First-principles data

CdCl2 [P-4m2, tetragonal], ultrathin sheet, layer count 1 by r²SCAN+D3(BJ) => ionization energy 8.32 eV
MgO, (110) slab, thickness t = 11.9 Å by HSE06@PBE => ionization energy 5.99 eV; vs experimental value: MgO (Fm-3m): ionisation energy 9.1 eV (UPS)
baddeleyite-type NbNO, (010) slab, thickness t = 5.0 Å by vdW-DF-cx => ionization energy 3.17 eV
ordered Hf0.5Ti0.5S2 [P2/m, monoclinic], ultrathin sheet, thickness of 2 layers by HSEsol (remark: doubtful: the step to a band edge, which was taken from another method's bands, may not hold here) => ionization energy 6.51 eV
AlSb, (110) slab, thickness t = 11.0 Å by SCAN => ionization energy 5.05 eV; vs experimental value: ionisation energy 5.22 eV ((110) face)
WSSe [P-3m1], sheet, 2 layers by r²SCAN+rVV10 => ionization energy 4.70 eV
GaAl4Sb5 [Imm2], (010) surface, 10.9 Å film by HSE06@PBE => ionization energy 5.05 eV
chalcopyrite CuInS2 [I-42d, tetragonal], (110) slab, thickness t = 7.9 Å by revPBE => ionization energy 5.11 eV; vs experimental value: CuInS2 (I-42d): ionisation energy 5.05 eV
ZnGeN2 [R3m, rhombohedral], (11-20) slab, thickness t = 6.4 Å by GGA-PBEsol => ionization energy 5.67 eV
ordered W0.25Mo0.75S2 [Pm, monoclinic], ultrathin sheet, layer count 1 by GGA-PBE => ionization energy 5.80 eV
moganite (SiO2), (001) slab, thickness t = 3.4 Å by HSE06@PBE => ionization energy 9.73 eV; vs experimental value: SiO2 (amorphous): ionisation energy 9.4 eV
A-type Y2O3 [P-3m1], (11-20) surface, 7.3 Å film by HSE06@PBE => ionization energy 5.56 eV
corundum-type Lu2S3, (0001) slab, thickness t = 9.0 Å by GGA-PBE => ionization energy 6.98 eV
CdO [F-43m], (110) surface, 9.0 Å film by PBE+SOC => ionization energy 5.38 eV
Al5GaN6 [P31m], (10-10) surface, 4.7 Å film by DFT-LDA => ionization energy 5.56 eV
YScInN3, (110) film, about 10 Å thick by HSE06 hybrid DFT => ionization energy 4.30 eV